zinc indium sulfide in Imma, orthorhombic by r2SCAN+rVV10 → E_form -0.8 eV per atom
Pt-Ag-Au compound Pt2AgAu in R-3m, rhombohedral by r2SCAN → E_form 0.0 eV per atom
lithium cobalt manganese oxide LiCo2Mn3O8 in Cm, monoclinic by r2SCAN → E_form -1.8 eV per atom
sodium bismuth titanate in P4mm, tetragonal by r2SCAN → E_form -2.6 eV per atom
B2O3 in Cc by r2SCAN → E_form -2.5 eV per atom [lab value: B2O3 (phase not stated): formation enthalpy = -2.619 eV/atom (298 K, crystalline)]
BiCdO2Cl in I4mm, tetragonal by HSE06+D3 → E_form -1.2 eV per atom
TlLaHf2S6 in Pmc21 by r2SCAN → E_form -1.8 eV per atom
NiNbSe2 in P63/mmc by PBE → E_form -0.5 eV per atom
lithium copper oxide LiCuO in P4_2/ncm, tetragonal by r2SCAN+rVV10 → E_form -1.3 eV per atom [lab value: LiCuO (I4/mmm): formation enthalpy = -391.9 kJ/mol, or -1.354 eV/atom (powder, 298 K, oxide melt drop solution calorimetry)]
Li8Sr in P4/nnc by r2SCAN → E_form 0.0 eV per atom
Tc-Al compound Tc4Al11 in C2/m, monoclinic by r2SCAN → E_form -0.4 eV per atom
Ti-Pd-In compound Ti3Pd2In3 in P-62m, hexagonal by PBE → E_form -0.4 eV per atom
lithium manganese fluoride Li2MnF4 in C2/c, monoclinic by r2SCAN+U+rVV10 → E_form -3.0 eV per atom
sodium barium orthovanadate in P3, trigonal by r2SCAN+U → E_form -2.8 eV per atom
beryllium nickel sulfide BeNiS2 in P-4m2, tetragonal by r2SCAN+rVV10 → E_form -0.8 eV per atom
platinum chromium oxide PtCrO4 in I4_1md, tetragonal by r2SCAN → E_form -1.4 eV per atom